{"compound": "lithium iodide", "space_group": "P3̄m1, trigonal", "method": "HSE06+D3", "remark": "without LO-TO splitting", "highest optical phonon frequency at Γ [cm⁻¹]": 289, "experiment": "LiI (Fm-3m): highest zone-centre phonon 144 cm⁻¹ (film, far-infrared transmission)"}
{"compound": "TaRhIrAl", "space_group": "Pmmm, orthorhombic", "method": "HSEsol", "remark": "without LO-TO splitting", "highest optical phonon frequency at Γ [cm⁻¹]": 330}
{"compound": "InAu₂Sb", "space_group": "R3̄m, rhombohedral", "method": "r²SCAN", "remark": "without LO-TO splitting", "highest optical phonon frequency at Γ [cm⁻¹]": 118}
{"compound": "MAX-phase niobium gallium carbide", "method": "GGA-PBEsol", "remark": "without LO-TO splitting", "highest optical phonon frequency at Γ [cm⁻¹]": 657}
{"compound": "Rb₂LiIrI₆", "space_group": "P3̄m1, trigonal", "system": "at 4 GPa", "method": "PET-OMAD-S (machine-learned potential)", "remark": "without LO-TO splitting", "highest optical phonon frequency at Γ [cm⁻¹]": 307}
{"compound": "Na2CaHfTe4", "space_group": "P2/m", "system": "at 6 GPa", "method": "r²SCAN", "remark": "without LO-TO splitting", "highest optical phonon frequency at Γ [cm⁻¹]": 244}
{"compound": "C54 titanium digermanide", "method": "GGA-PBEsol", "remark": "without LO-TO splitting", "highest optical phonon frequency at Γ [cm⁻¹]": 313}
{"compound": "LaNi₄Ag", "space_group": "F4̄3m, cubic", "method": "r²SCAN", "remark": "without LO-TO splitting", "highest optical phonon frequency at Γ [cm⁻¹]": 262}
{"compound": "Hf₂SeS", "space_group": "Imma, orthorhombic", "method": "GGA-PBEsol", "remark": "without LO-TO splitting", "highest optical phonon frequency at Γ [cm⁻¹]": 312}
{"compound": "VAg", "space_group": "P4/nmm", "method": "HSE", "remark": "without LO-TO splitting", "highest optical phonon frequency at Γ [cm⁻¹]": 326}
{"compound": "ZrSSe", "space_group": "P2₁/m, monoclinic", "system": "-0.75% equibiaxial strain in (100)", "method": "PET-OMAD-S+D3(BJ) (machine-learned potential)", "remark": "without LO-TO splitting", "highest optical phonon frequency at Γ [cm⁻¹]": 329}
{"compound": "ZnAsS₃", "space_group": "C2/m, monoclinic", "method": "HSE06+D3", "remark": "without LO-TO splitting", "highest optical phonon frequency at Γ [cm⁻¹]": 445}
{"compound": "Cd₂Zn₄S₃Te₃", "space_group": "P3m1, trigonal", "method": "PET-OMAD-S (machine-learned potential)", "remark": "without LO-TO splitting", "highest optical phonon frequency at Γ [cm⁻¹]": 319}
{"compound": "Ti2AuB2", "space_group": "Cmmm", "method": "HSE", "remark": "without LO-TO splitting", "highest optical phonon frequency at Γ [cm⁻¹]": 864}
{"compound": "PbBr₃", "space_group": "C2/m, monoclinic", "system": "strained +2.25% in shear between [100] and [010]", "method": "rev-vdW-DF2", "remark": "without LO-TO splitting", "highest optical phonon frequency at Γ [cm⁻¹]": 214}
{"compound": "Co₇Al", "space_group": "Fm3̄m, cubic", "system": "uniaxial strain ε = +1.5% along [001]", "method": "HSE", "remark": "without LO-TO splitting", "highest optical phonon frequency at Γ [cm⁻¹]": 348}